Calculated properties

AlNaPH (space group P6_3mc, no. 186), pressure: 5 GPa by HSE → calculated direct band gap 3.901 eV
LiNaK2SSe (space group Pmm2, no. 25), (100) biaxial strain, ε = -0.5% by r²SCAN → strain energy 0.207 meV/atom, average in-plane stress (tensile positive) -0.268 GPa
SnCs2F6 (space group P-3m1, no. 164) by r2SCAN+SOC → atomic volume 19.3 Å³ per atom
PtV (space group Pm-3m, no. 221) by GGA-PBEsol → net magnetic moment μ 1.05 μB/atom
AlTi (space group P4/mmm, no. 123) by GGA-PBEsol → formation enthalpy -0.11 eV atom⁻¹; vs observed: AlTi (L10 (γ), P4/mmm): formation enthalpy = -75.3 kJ/mol (298 K)
TaRuFe4 (space group F-43m) by AM05 → net magnetic moment μ 1.28 μB/atom
Rb3FrBr4 (space group Cmmm, no. 65) by GGA-PBEsol → incompressibility 13 GPa
wolframite-type MoMgO4 by GGA-PBEsol → incompressibility 137 GPa
BaSi (space group Cmcm, no. 63) by HISS (remark: doubtful) → average electron speed at the Fermi level 3.459 10⁵ m/s
ZrTeS4 (space group P2/m, no. 10) by PET-MAD-S 1.6+D3(BJ) (machine-learned potential) → formation enthalpy -0.95 eV atom⁻¹
SrZn2Cl2F4 (space group Cm) by r2SCAN+D4 (remark: doubtful: the cell and its end members may not have kept one structure) → formation energy referenced to the C2/m phases of SrZn2F6 and SrZn2Cl6 19.27 meV/atom
VNO5 (space group P4/nmm, no. 129) by vdW-DF2 → formation enthalpy -1.08 eV atom⁻¹
AlGaTeS2 (space group Cmc2_1, no. 36) by HSE06+D3(BJ) → calculated bandgap 1.53 eV
3R-WS2 (space group R3m), +3.6% uniaxial strain along [11-20] by DSH → calculated bandgap 1.46 eV; vs observed: unstrained WS2 (3R, R3m): optical gap = 2.07 eV
MnTiF6 (space group Fm-3m), -1% uniaxial strain along [111] by MACE-MPA-0 (machine-learned potential) → min. optical phonon freq. at Γ (imag. as negative) -25.23 cm^-1
TaLaCa2O6 (space group R-3, no. 148), pressure: 5 GPa by r2SCAN+SOC → atomic volume 13.9 Å³ per atom
Li2Ba2ZrS5 (space group C2/m), +1% biaxial strain in the (001) plane by r2SCAN+D3(BJ) (remark: without LO-TO splitting) → highest optical phonon frequency at Γ 469 cm^-1
Ba2SiGeO6 (space group P21) by r²SCAN → formation enthalpy -2.85 eV atom⁻¹
Cs2TeN2 (space group R-3m) by SCAN → formation enthalpy -0.75 eV atom⁻¹
t-HfO2 by PET-MAD-S 1.6 (machine-learned potential) → atomic volume 11.1 Å³ per atom; vs observed: HfO2 (P21/c): volume = 11.53 Å³/atom (diffraction)
Sn2TiHf (space group P4/mmm, no. 123), same cell size and shape as HfTiAl2 by r²SCAN → density of states within about 0.2 eV of the Fermi energy 0.454 states/eV per atom, average electron speed at the Fermi level 5.411 10⁵ m/s, polarization-averaged intraband plasma energy 5.541 eV, intraband plasma energy for polarisation parallel to the basal plane 5.622 eV, c-axis Drude plasma frequency 5.376 eV, orientation-averaged ρλ product 11.77 10⁻¹⁶ Ω m²
Zn5TeSe4 (space group Immm, no. 71) by r2SCAN+D3(BJ) → density of states within about 0.2 eV of the Fermi energy 0.151 states/eV per atom
MoTaV2Si4 (space group Pmm2, no. 25) by GGA-PBEsol → density 7.304 g cm⁻³, mean distance to the closest neighbouring atom 2.536 Å, unit-cell parameter a 3.040 Å, b-axis lattice constant 7.771 Å, lattice parameter c 4.726 Å, mean bond length between the Ta site and its 12 nearest neighbours 2.749 Å
In3AuBa2 (space group Cm, no. 8) by r²SCAN → unit-cell parameter a 11.91 Å, b-axis lattice constant 5.066 Å, lattice parameter c 8.384 Å, density 7.253 g cm⁻³, mean distance to the closest neighbouring atom 3.127 Å, conventional-cell β 132.4 degrees